Calculated properties

PET-MAD-S 1.6 (machine-learned potential) run on Lu₂SbAs (R3̄m) finished: bulk modulus B = 74 GPa
DFT-PBEsol run on B2 CoAl (Pm3̄m) finished: atomic volume = 11.2 Å³ per atom
DFT (r2SCAN) run on Ir2SiGeP2 (Pm), 1 + 1 superlattice finished: heat of formation = -0.59 eV/atom
evGW@r2SCAN run on KRbBr2F2 (Cmmm), 1 + 1 superlattice finished: theoretical band gap = 6.27 eV
DFT (r2SCAN) run on BaSrSe₄Te₂ (P2₁), superlattice period 2 + 2 finished: atomic volume = 29.2 Å³ per atom
DFT-PBEsol run on Mg₂LiY (P4/mmm), superlattice period 1 + 1 finished: atomic volume = 23.7 Å³ per atom
DFT (r2SCAN) run on AuIn (P6₃/mmc) finished: heat of formation = -0.28 eV/atom [measured: AuIn (phase not stated): formation enthalpy = -10.8 kcal/mol (298.15 K)]
SCAN+rVV10 run on CrRh₃Zn₂ (P4/mmm) finished: density of electronic states g(E) within roughly 0.4 eV on either side of the Fermi level = 0.573 states/eV per atom, spin polarization near the Fermi level = 39.38 %, max. atomic spin moment ms = 2.572 Bohr magnetons
DFT-PBEsol run on Cr₂Co₂AlGa (Amm2), superlattice period 1 + 1 finished: density of electronic states g(E) within roughly 0.4 eV on either side of the Fermi level = 0.914 states/eV per atom, spin polarization near the Fermi level = 2.56 %, max. atomic spin moment ms = 0.060 Bohr magnetons
PBEsol+DMFT run on Fe₃Ge (Pm3̄n) finished: long-time d-shell moment in the paramagnet (maximum over sites) = 1.480 Bohr magnetons, largest equal-time local magnetic moment of any d shell = 2.191 Bohr magnetons, quasiparticle mass enhancement = 3.488
SevenNet-0 (machine-learned potential) run on CoSn₂ (I4/mcm) finished: atomic volume = 18.6 Å³ per atom [measured: volume = 18.42 Å³/atom (diffraction)]
r2SCAN+rVV10 run on Mo₄IrRhCo₂ (P4/mmm), superlattice period 1 + 1 finished: heat of formation = -0.03 eV/atom
PET-OMat-S (machine-learned potential) run on NiPtAuZn (P4/mmm), superlattice period 1 + 1 finished: atomic volume = 14.5 Å³ per atom
r2SCAN+D3(BJ) run on NbS₂H, atomically thin sheet, two monolayers in the same orientation, sulfur above hydrogen finished: interlayer binding energy of the bilayer = 0.401 J/m²
HISS run on YSn (Cmcm) finished: theoretical band gap = 0.00 eV
PBEsol+DMFT run on hcp Pd (P63/mmc) finished: long-time d-shell moment in the paramagnet (maximum over sites) = 0.140 Bohr magnetons, largest equal-time local magnetic moment of any d shell = 0.735 Bohr magnetons, quasiparticle mass enhancement = 1.306
mBEEF run on LaPtGe₂ (Cmcm) finished: density of electronic states g(E) within roughly 0.4 eV on either side of the Fermi level = 0.371 states/eV per atom
DFT (r2SCAN) run on TiRh₄ZnCdAl (P4mm), superlattice period 2 + 2 finished: heat of formation = -0.72 eV/atom
DFT-PBEsol run on CoCuNiSi₃ (R3m) finished: atomic volume = 12.8 Å³ per atom
PET-OMat-S (machine-learned potential) run on MgZnSi (Pmmn), superlattice period 2 + 2 finished: G_VRH = 29.78 GPa, Young's modulus (Voigt–Reuss–Hill average) = 76.25 GPa, Poisson's ratio (Voigt–Reuss–Hill average) = 0.280, longitudinal sound speed in the polycrystalline material = 5.377 km/s, vt (polycrystal) = 2.972 km/s, θD from the mean sound velocity = 367.3 K
DFT-PBEsol run on K₂TaNbO₆ (R3m), superlattice period 1 + 1 (remark: doubtful: two programs disagree under PBEsol) finished: optical reflectivity at a wavelength of 589 nm = 20.61 %, RI at 193 nm = 1.126, Im(ñ) at 193 nm = 0.685 [measured: KTa0.5Nb0.5O3 (alloy): refractive index = 2.275 (film, at 488 nm)]
r2SCAN+D3(BJ) run on TaNbS₄ (P3m1), superlattice period 2 + 2 finished: crystallographic density Dx = 5.814 g/cm3, average distance from each atom to its closest neighbor = 2.468 angstrom, a-axis length = 3.346 angstrom, lattice constant c = 23.69 angstrom, average distance from Ta to its 6 nearest neighbors = 2.465 angstrom, average distance from Nb to its 6 nearest neighbors = 2.470 angstrom
DFT-PBEsol run on Ta4MoWFe2 (P4/mmm), 1 + 1 superlattice finished: atomic volume = 15.2 Å³ per atom
DFT (r2SCAN) run on SnSiO4 (I-4m2) (remark: doubtful) finished: hole effective mass (harmonic mean over directions) = 2.651 m_e